- SiCl3 (C2/m): DFT (LDA) lowest optical-branch frequency at the BZ center (negative for an imaginary mode) 33.02 1/cm
- Zn3Se2Te (P63mc): DFT-r2SCAN E_form -0.7 eV/atom
- TaN (P-62m), -3% biaxial strain in the (0001) plane: PET-OMAD-S (machine-learned potential) average volume per atom 11 Å³/atom [measured: unstrained TaN (P-62m): volume = 11.34 Å³/atom (diffraction)]
- ZrMnSi2 (Pmn21): DFT-PBEsol crystal density 5.881 g/cm3, mean NN distance 2.450 Å, cell length a 3.830 Å, cell parameter along the b axis 5.989 Å, unit cell dimension c 4.981 Å, mean bond length between the Zr site and its 15 nearest neighbours 3.001 Å